Computed values

crystal, symmetry, functional, result, measured
hexagonal Ni1 O1, "P6₃/mmc, hexagonal", r2SCAN+rVV10, largest atomic moment 1.55 μB; magnetisation 0.00 T; lead of parallel spins over the best other order -137 meV per magnetic atom, "Ni1 O1 (rhombohedrally distorted rocksalt, antiferromagnetic, Fm-3m): ordered moment 1.9 μB (for Ni, 7.7 K, neutron powder diffraction)"
monoclinic H1 K3 O8 Se2, "C2/m, monoclinic", HSE06, calculated band gap 5.9 eV, -
triclinic C2 F2 Ge5, "P1̄, triclinic", r2SCAN+rVV10, volume 18 Å³/atom, -
CsCl-type TiBe, -, "RPA on RPBE's orbitals, for r2SCAN's lowest face", surface energy by the RPA 2.70 J/m², -